Simulation summary

compound & symmetry & functional & remark & ΔHf [eV atom⁻¹] & observed \\
\hline
Cu3Pt & R-3m & DFT (PBEsol) & - & -0.02 & Cu3Pt (Pm-3m): formation enthalpy -43.2 kJ/mol \\
Al2CO & P-4m2 & DFT (LDA) & doubtful: it includes the strain energy of another functional's geometry & -1.42 & - \\
HfWMo2Te8 & C2 & r²SCAN+rVV10 & - & -0.31 & - \\
Ca2AuSb & Fm-3m & DFT (LDA) & - & -0.96 & - \\